Calculated properties

As measured, Sr2RuH6 (Fm-3m) has a volume of 12.19 Å³/atom (diffraction). Within SevenNet-l3i5 (machine-learned potential), Sr2RuH6 (strontium ruthenium hydride) (Fm-3m) is found to have a mean atomic volume of 12.4 Å3/atom.